First-principles data

We ran EAM (force field) on the Fe-Pt-Ni compound Fe2PtNi9 [P4/mmm] (+4.5% biaxial strain in the (100) plane) and found that its volume is 11.4 Å³/atom. We ran SevenNet-0 (machine-learned potential) on ordered Ge0.5Sn2.5N4 [Pm] and found that its volume is 16.6 Å³/atom. We ran PET-OMAD-S (machine-learned potential) on the Ru-Rh compound RuRh [C2] (at 4 GPa) and found that its volume is 13.2 Å³/atom. When SiO2 [Cc] (at 6 GPa) is calculated with non-SCC DFTB (tight binding), the volume is 11.7 Å³/atom. When SiO2 (Cc) at ambient pressure is measured, the volume is 14.65 Å³/atom (diffraction). When the tin phosphide SnP3 [R-3m] (at 4 GPa) is calculated with DFT (PBE), the volume is 19.8 Å³/atom. In the lab, SnP3 (R-3m) at ambient pressure shows a volume of 20.65 Å³/atom (diffraction). When the tantalum titanium boride Ta3TiB4 [Pm-3m] is calculated with PET-OMat-S (machine-learned potential), the volume is 12.0 Å³/atom. When ordered Mg0.5Zn0.5O [P3m1] (at 4 GPa) is calculated with rigid-ion Morse (force field), the volume is 11.5 Å³/atom. We ran rev-vdW-DF2 on Pb2Mg2SSeTe2 [P4mm] and found that its volume is 27.9 Å³/atom. We ran DFT (PBE) on W4TaCN4 [P-6m2] and found that its volume is 10.5 Å³/atom. We ran r2SCAN meta-GGA on ordered Ag2S0.5Te0.5 [R-3m] and found that its volume is 22.3 Å³/atom. We ran SevenNet-l3i5+D3(BJ) (machine-learned potential) on Ga5P2As3 [R3m] and found that its volume is 21.6 Å³/atom. When Ga7N4P3 [R3m] is calculated with PET-OMAD-S (machine-learned potential), the volume is 14.8 Å³/atom. We ran PET-MAD-S 1.6 (machine-learned potential) on the scandium ruthenium carbide Sc3RuC4 [Immm] (-3% biaxial strain in the (001) plane) and found that its volume is 11.0 Å³/atom. Experimentally, unstrained Sc3RuC4 (Immm) has a volume of 11.51 Å³/atom (293 K, diffraction). When CrNbO4 [I-4m2] is calculated with r2SCAN meta-GGA, the volume is 12.0 Å³/atom. When the yttrium scandium aluminum nitride YSc2Al2N5 [I4mm] is calculated with DFT-LDA, the volume is 10.8 Å³/atom. We ran DFT (PBE) on ordered Sc0.5In0.5N [P3m1] (-2% biaxial strain in the (0001) plane) and found that its volume is 15.1 Å³/atom. We ran DFT (PBEsol) on the Au-Cu compound AuCu [Amm2] and found that its volume is 15.3 Å³/atom. Experimentally, AuCu (P4/mmm) has a volume of 14.39 Å³/atom (diffraction). We ran r2SCAN meta-GGA on YAlO3 [R-3c] and found that its volume is 10.1 Å³/atom. As measured, YAlO3 (P63/mmc) has a volume of 12.34 Å³/atom (diffraction). We ran DFT (PBEsol) on ordered MgS0.5Se0.5 [P-4m2] and found that its volume is 24.3 Å³/atom. When zinc-blende Si0.5Ge0.5 is calculated with AM05, the volume is 21.7 Å³/atom. When the strontium lutetium aluminum germanide SrLuAl4Ge4 [P2/m] is calculated with DFT (PBE), the volume is 22.0 Å³/atom. When CuSrH3 [Pm-3m] is calculated with PET-OMat-S (machine-learned potential), the volume is 10.7 Å³/atom. We ran DFT (PBEsol) on the Ru-Ni-Cu-Al compound RuNi3CuAl5 [P4mm] and found that its volume is 12.3 Å³/atom. We ran DFT (PBEsol) on antiperovskite La3InN [Pm-3m] and found that its volume is 26.0 Å³/atom. In experiments on it, the volume is 26.96 Å³/atom (diffraction).